r2SCAN meta-GGA gives RhLiCs2F6 [P-3m1] (+2% [11-20] uniaxial strain) an E_strained − E_unstrained of 0.466 meV atom⁻¹ and a uniaxial stress σ (positive in tension) of 0.710 GPa. r2SCAN meta-GGA gives PbSn3Au2Sr3 [P1] (ordered Cm structure with 67% unlike-atom pairs) (remark: doubtful: this method may have relaxed the cell to another structure than the given one) a volume per atom of 29.6 Å^3/atom. HSE06 hybrid DFT gives Al5Cu3NiRh [P4mm] (biaxially strained by +2% in the (100) plane) a calculated energy gap of 0.00 eV. rVV10 gives GaNF [C2/m] a crystallographic density Dx of 3.009 g/cm3, a lattice parameter a of 5.190 Å and an average distance from the Ga site to its 5 nearest neighbors of 2.541 Å. r2SCAN meta-GGA predicts that Bi9Cd4Sr9 [Pbam] (biaxially strained by +2% in the (010) plane) has a largest Cd–ligand distance in the first coordination shell of 3.838 Å and an εzz (z normal to the (010) plane) of -1.561 %. HSE06 hybrid DFT gives Al2CuCoAg2Ti2 [P-4m2] (remark: doubtful) a largest atomic spin magnetic moment of 1.957 μ_B. N12-SX predicts that RuNbSi [P-62m] has an average DOS within approximately ±0.2 eV of the Fermi level of 0.468 states/eV per atom. DFT (PBEsol) predicts that GdBi2O4Cl [P4/mmm] has a volume per atom of 16.6 Å^3/atom. In the lab, it shows a volume of 16.75 Å³/atom (diffraction). HSE06 hybrid DFT predicts that MoPtSe3Te [Pm] (remark: doubtful: it includes the strain energy of another functional's geometry) has a formation energy from the elements of -0.14 eV atom⁻¹. GLLB-SC gives WO3 [P4/nmm] (sheared by +4.5% between the [100] and [001] axes) (remark: doubtful) a harmonic mean of the directional hole effective masses of 1.567 m_e. r2SCAN+D3(BJ) gives CuC2N3 [Cmcm] (+2.4% shear strain between [001] and [100]) (remark: doubtful) a harmonic mean of the directional hole effective masses of 1.008 m_e. r2SCAN meta-GGA gives BiNi2GaO6 [R3] (-1.2% biaxial strain in the (11-20) plane) a net spin moment of 0.20 μB per atom. HISS gives C10H3Br2Cl2IN2 [P1] (under an applied pressure of 2 GPa) a calculated energy gap of 4.23 eV. SCAN+rVV10 gives GaSb4P2As3 [R3m] an average DOS within approximately ±0.2 eV of the Fermi level of 0.130 states/eV per atom. DFT-LDA predicts that Cd6Se4TeS [C222] has a formation energy from the elements of -0.47 eV atom⁻¹. r2SCAN meta-GGA gives Ruddlesden-Popper Ba2SnO4 [I4/mmm] (+2% uniaxial strain along [110]) a median optical transition energy E_med of 8.912 eV, an E_strained − E_unstrained of 2.944 meV atom⁻¹ and a uniaxial stress σ (positive in tension) of 3.066 GPa. HSE12s gives K2H4CoS2O10 [P-1] a calculated energy gap of 6.57 eV. rVV10 predicts that C12H10Cl2CdN2O4 [P-1] has an incompressibility of 20 GPa. DFT (PBEsol) gives HgPb2Se2Te [Cm] a crystallographic density Dx of 8.507 g/cm3, a mean nearest-neighbour distance of 2.816 Å, a lattice parameter a of 18.09 Å, a cell length b of 4.421 Å, a lattice parameter c of 4.511 Å and a conventional-cell β of 103.0 degrees. MACE-MPA-0 (machine-learned potential) predicts that Ru3Te4 [R-3m] (remark: doubtful: it includes the strain energy of another functional's geometry) has a formation energy from the elements of 0.02 eV atom⁻¹. rev-vdW-DF2 gives Al3Fe2RhHf3 [P-62m] an average DOS within approximately ±0.2 eV of the Fermi level of 0.785 states/eV per atom. OFR2 gives Ca4SbS2Cl [I4/mmm] a volume per atom of 25.2 Å^3/atom. r2SCAN meta-GGA predicts that Ga4Ba3Ge2 [C2/m] (biaxially strained by -1.5% in the (001) plane) has an average DOS within approximately ±0.2 eV of the Fermi level of 0.395 states/eV per atom, an E_strained − E_unstrained of 4.572 meV atom⁻¹ and an avg. in-plane stress (+ = tension) of -1.674 GPa. vdW-DF2 gives In8Al2P8BiSb [Pm] a volume per atom of 29.5 Å^3/atom.